Formula & Symmetry & lab value & Functional & Result \\
\hline
monoclinic Rh-Pt-Ga compound Rh$_{3}$PtGa & C2/c & - & r²SCAN & field gradient Vzz (Ga) -1.77 ×10²¹ V/m²; field gradient's asymmetry (Ga) 0.76; quadrupole coupling size (Ga) 7.32 MHz; highest NQR line (Ga) 4.00 MHz \\
trigonal CaPuTe$_{2}$ (calcium plutonium telluride) & P$\bar{3}$m1 & - & r2SCAN+rVV10 & nearest neighbours (Pu–Te) 3.15 Å; nearest neighbours (Ca–Te) 3.16 Å \\
monoclinic PdC$_{10}$N$_{2}$H$_{10}$I$_{2}$ & C2/m & volume 13.68 Å³/atom (293 K, diffraction) & r2SCAN+rVV10 & volume 12.7 Å³ per atom \\
La2MgGa7 & P-4m2 & - & r²SCAN & colour CIELAB (L*) 82; colour CIELAB (a*) 0.00; colour CIELAB (b*) -1; colour CIELAB (C*) 1 \\
trigonal Na$_{3}$RuO$_{5}$ (sodium ruthenium oxide) & P3$_{1}$21 & - & r²SCAN & distance to the next valence band of its spin 0.00 eV \\
tetragonal Ta-Ni-Au compound TaNiAu$_{2}$ & P4mm & - & r²SCAN & states at the Fermi level per eV per atom of its element (Ta 5d) 0.98; states at the Fermi level per eV per atom of its element (Ni 3d) 0.68; states at the Fermi level per eV per atom of its element (Au 5d) 0.12 \\
monoclinic YFeF$_{6}$ (yttrium iron fluoride) & C2/m & - & r2SCAN+U+rVV10 shifted to the HSE06 gap & refractive index at long wavelengths 1.54; electronic permittivity 2.38; refractive index at 589 nm 1.56; birefringence at long wavelengths 0.081; birefringence at 589 nm 0.085; Abbe number 53 \\
ZnGa6Sn2 & C2/m & - & r²SCAN & plasma frequency 6.74 eV; rms Fermi velocity 10.1 ×10⁵ m/s; resistivity times mean free path 11.6 ×10⁻¹⁶ Ω m²; lowest plasma frequency 6.04 eV; highest plasma frequency 7.09 eV; resistivity times mean free path along best axis 10.3 ×10⁻¹⁶ Ω m² \\